DFT results

Formula & Symmetry & System & measured & Theory & Calculated energy band gap [eV] \\
\hline
MgV2O5 & Cmcm & - & - & r2SCAN+U+rVV10 & 2.23 \\
KAgSe & P6₃/mmc & - & - & r2SCAN & 0.57 \\
Cs2UHfTe6 & Fm-3m & - & - & r2SCAN+rVV10 & 0.00 \\
La2TeI4 & C2/m & - & - & HSE06 & 1.70 \\
BaZrN₂ & R3̄m & ISPIN = 1 & BaZrN2 (P4/nmm): band gap = 1.97 eV (polycrystal, optical absorption edge) & r2SCAN & 0.00 \\
ThCr2Si2-type BaCu₂S₂ & - & - & BaCu2S2 (α, Pnma): band gap = 2.3 eV & PBE & 0.59 \\
aluminium trifluoride (AlF₃) & R32 & - & AlF3 (R-3c): band gap = 11.0 eV (approximate value) & r2SCAN & 8.24 \\
C₃PO₃N₃ & R3m & - & - & r2SCAN+D4 & 4.31 \\
NaMgF3 & Cmcm & - & - & HSE06 & 9.36 \\
Ir2BeSi & Fm-3m & - & - & LDA & 0.00 \\
Zn₂TeS & I4̄2d & - & ZnS0.5Te0.5 (alloy): band gap = 2.36 eV & HSEsol & 2.48 \\
PdPtBr₄ & P1̄ & - & - & HSE06+D3 & 1.42 \\